Calculated properties

2H-LiNbSe2 by r²SCAN → crystallographic density D_x 5.87 g/cm3, signed distance to the hull of all other phases (positive above) -28 meV/atom, cohesive energy E_c 4.51 eV atom⁻¹
rock-salt AgBr by r²SCAN → DOS effective mass of electrons m_de 0.22 m₀, electron effective mass in the lightest direction 0.22 m₀, electron effective mass in the heaviest direction 0.22 m₀, splitting between the lowest and next conduction bands at the conduction band minimum 5.00 eV, hole DOS mass 5.10 m₀, effective hole mass m_h* along the direction of smallest mass 0.65 m₀; vs experimental value: electron mass 0.2818 m_e (cyclotron resonance), hole mass 0.79 m_e (single crystal, polaron mass; one of two values from band anisotropy, cyclotron resonance)